Calculated properties

* Cu3GaS4 (Pmn21): r2SCAN incompressibility 87 GPa
* HfTaN2 (#123): r2SCAN incompressibility 315 GPa
* Ba15CdZr12Ti4O48 (Cm): r2SCANh average volume per atom 14 Å³ per atom
* BaCa2Au4 (Immm): r2SCAN+rVV10 volumetric mass density 9.16 g cm⁻³, ΔE vs. competing phases 3 meV atom⁻¹, cohesive energy 3.92 eV atom⁻¹, D(EF) 0.38 per eV per atom
* BaNiF6 (#166): r2SCAN+U calculated E_gap 2.4 eV
* Li7Pd5 (#12): r2SCAN volumetric mass density 5.74 g cm⁻³, ΔE vs. competing phases 32 meV atom⁻¹, cohesive energy 2.98 eV atom⁻¹, D(EF) 0.23 per eV per atom
* Pb3GeTe4 (#123): r2SCAN+rVV10 average volume per atom 32 Å³ per atom
* CdGa4P4S (#160): HSE06+D3 calculated E_gap 2.3 eV
* BaGeO3 (P212121), start: r²SCAN, carriers: electrons: G0W0@r2SCAN, with spin-orbit coupling where it matters, averaged at 300 K, over all directions average electron effective mass me* from G0W0 0.38 m_e
* Sr16Ge7O28(CO4) (#1), compare: mixture: RPBE against the same mixture relaxed again E_RPBE(compound) − E_RPBE(competing-phase mixture) 29 meV atom⁻¹
* Co2Pt (I4/mmm): r2SCAN average volume per atom 12 Å³ per atom
* Ag3AsSe3 (R3c): r2SCAN ion-clamped dielectric constant (r²SCAN) 9.66
* Cu24P8OSe16S15 (#1): r2SCANh average volume per atom 19 Å³ per atom
* CoGa7Al24N32 (Cm): HSE06 calculated E_gap 2.8 eV
* 3C-SiC, start: r²SCAN: G0W0@r2SCAN lowest direct QP gap from one-shot GW starting from r2SCAN 6.02 eV, G₀W₀/r²SCAN gap difference Eg(direct) − Eg(fundamental) 3.45 eV; vs measured: smallest direct gap = 5.8 eV (3C, X5v-X1c critical point transition, assigned with band calculation, reflectivity)
* melilite-type Ba2ZnGe2OS6: r2SCAN volumetric mass density 3.82 g cm⁻³, ΔE vs. competing phases -19 meV atom⁻¹, cohesive energy 4.29 eV atom⁻¹; vs measured: density = 3.74 g/cm³ (tetragonal, experimental, direct measurement)
* HfFe6Ga6 (#71): r2SCAN elongation of the Wulff polyhedron 1.006, Wulff shape flatness 1.02, dominant facet family's share of the equilibrium crystal shape (ECS) area 21 %, surface energy weighted by Wulff facet area fractions 1.86 J/m2, energy of formation of a 5 nm nanocrystal -0.045 eV atom⁻¹, degree of sphericity of the equilibrium crystal habit 0.96
* Y16VRh15 (#225): r2SCAN highest magnetic moment on any atom 2.88 μ_B, saturation magnetisation μ_0M_s 0.00 T, absolute DOS spin polarization at EF 0.00 %, ferromagnetic stabilization energy relative to the lowest competing magnetic order -59 meV per magnetic atom
* ludwigite-type Ni2FeO2(BO3), (201) surface: r2SCAN+U (remark: may be polar) surface energy 1.3 J/m2
* Sc2Ti2O7 (#12): r2SCAN+U magnetic moment per atom 0.0 μB per atom
* Pd5Al6 (#71): r2SCAN magnetic moment per atom 0.0 μB per atom
* Ti13Co8Al9 (#160): r2SCAN incompressibility 153 GPa
* 1T-HfTe2 (#164): r2SCAN+D4 incompressibility 25 GPa
* OsSe2 (#58): r2SCAN calculated E_gap 0.5 eV
* Sm3Cu4Sn4 (#71): r2SCAN volumetric mass density 8.39 g cm⁻³, ΔE vs. competing phases -20 meV atom⁻¹, D(EF) 0.20 per eV per atom
* NiPt3Si4 (P21/m), interstitial P: r2SCAN (remark: with the framework broken) interstitial phosphorus binding energy -2.67 eV
* Sb2Se2S (#166): HSE06 calculated E_gap 0.3 eV; vs measured: Sb2Se2S (alloy, Pnma): band gap = 1.25 eV (nanostructure, optical absorption)
* (001)-oriented SrCu2O4 surface (#88): r2SCAN E_vac − E_VBM 5.3 eV
* Ge3AsP2 (#12): rev-vdW-DF2 magnetic moment per atom 0.0 μB per atom
* Zr6C5 (#12), dilute Ga impurity: r2SCAN C-site substitutional solution enthalpy of Ga 1.48 eV, ΔH_sol(Ga on C site) at saturation 2.79 eV, change in supercell volume on replacing one carbon atom with gallium 12.9 Å3
* Y4RuCd (#216): r2SCAN incompressibility 61 GPa
* orthorhombic GeS (Pnma): optB86b-vdW volumetric mass density 4.20 g cm⁻³, ΔE vs. competing phases -77 meV atom⁻¹; vs measured: density = 4.24 g/cm³ (orthorhombic)